Compound	Space group	System	Method	Remark	Result	experimental value
rhombohedral CdZrO<sub>3</sub>	R-3, no. 148	-	SCAN	-	computed smallest valence-to-conduction band gap at the same k-point 3.848 eV	-
rhombohedral Pb<sub>7</sub>SSe<sub>4</sub>Te<sub>2</sub>	R-3m, no. 166	-0.8% uniaxial strain along [11-20]	DFT-PBEsol	doubtful: the gap is so narrow that the bands may be inverted	electron band mass 0.11 m₀	-
orthorhombic CoNi<sub>4</sub>Cu<sub>3</sub>	Cmmm, no. 65	-	DFT-r2SCAN	-	magnetic moment per atom 0.53 μB/atom	-
hexagonal SrHOBr	P6<sub>3</sub>mc, no. 186	-	DFT-HSE06	-	volume 20.4 A^3/atom	-
cubic Nb<sub>6</sub>FeRu	Pm-3, no. 200	-	DFT-PBEsol	-	B<sub>0</sub> 218 GPa	-
hexagonal Ta<sub>6</sub>FeP<sub>2</sub>	P-62m, no. 189	+2.25% shear strain between [1-100] and [11-20]	DFT-HSE06	-	computed band gap 0.00 eV	-
monoclinic BaVI<sub>4</sub>	P2/m, no. 10	-	PET-OMat-S+D3(BJ) (machine-learned potential)	without LO-TO splitting	ω<sub>max</sub>(Γ) 181 cm-1	-
double perovskite Ca<sub>3</sub>WO<sub>6</sub>	-	at 1.5 GPa	RS-DDH	-	computed band gap 5.33 eV	Ca3WO6 (P21/c) at ambient pressure: band gap 3.6 eV (powder, diffuse reflectance)
orthorhombic LuSe<sub>5</sub>	Cmcm, no. 63	at 4.5 GPa	rev-vdW-DF2	-	volume 23.6 A^3/atom	-
trigonal RaZn<sub>2</sub>P<sub>2</sub>	P-3m1, no. 164	-	DFT-PBEsol	-	electron band mass 0.32 m₀	-
tetragonal Ba<sub>2</sub>Fe<sub>2</sub>OSe<sub>2</sub>F<sub>2</sub>	I4/mmm, no. 139	-	DFT-PBEsol	-	polycrystalline transverse sound velocity 2.393 km s⁻¹; θ<sub>D</sub>^el 301.4 K	-
tetragonal NaNi<sub>2</sub>AlSe<sub>4</sub>	I-42m, no. 121	-	DFT-PBEsol	-	softest optical mode frequency at q = 0 (negative if unstable) 62.81 cm-1	-
B11 TiAu	P4/nmm, no. 129	-1% biaxial strain in the (001) plane	DFT (LDA)	-	density of states within about 0.2 eV of the Fermi energy 0.521 states/eV per atom; mean magnitude of the group velocity on the Fermi surface 4.032 10⁵ m/s; elastic strain energy 1.776 meV/atom; mean in-plane stress (negative in compression) -1.842 GPa	-
ScTiCoIn	P4mm	-	DFT-PBEsol	-	formation energy from the elements -0.35 eV per atom	-
YSc2Hf3N6	C2/m	-	DFT-PBEsol	-	formation energy from the elements -2.06 eV per atom	-
NiLi6	R-3m	-	DFT-r2SCAN	-	theoretical density 1.492 g cm⁻³; mean nearest-neighbour distance 2.536 Å; a 4.464 Å; cell parameter along the c axis 19.41 Å; first-shell ⟨d⟩ at the Li site 2.899 Å	-